Calculated properties

crystal  space group  system  theory  remark  result  measured
HfTa4C5 (tetratantalum hafnium pentacarbide)  #12  (100) slab, 9.1 Å thin film  r2SCAN  -  work function Φ 4.5 eV  -
MnVN2(11-20) surface  #166  7.2 Å thin film  revPBE  -  net spin moment 0.8 Bohr magnetons per atom  -
Pd6GeSi2  #157  substitutional Li impurity at the Pd site (11-fold site), sublattice concentration 1/18  PET-OMat-S (machine-learned potential)  -  ΔE_sub -0.1 eV  -
6R-tantalum(IV) sulfide  -  -  PBE+D3(BJ)  -  average volume per atom 18 A^3/atom  TaS2 (Fmm2): volume = 35.06 Å³/atom (diffraction)
GdInN2  #166  -  HSE06+D3(BJ)  -  highest spin moment of any atom 6.852 μ_B  -
orthorhombic Ag2SO4  Fddd  -  HSE06@PBE  -  calculated bandgap 2.8 eV  band gap = 3.86 eV (orthorhombic, powder, 300 K, UV-vis-NIR diffuse reflectance)
Al2SeS  #160  two-dimensional (2D) nanosheet, layer count 4  PBE+D3(BJ)  doubtful  ionization potential 5.5 eV  -
Sn3Ge4Si2C  #8  -  LAK  doubtful: so small a gap may close between the k-points  calculated bandgap 0.1 eV  -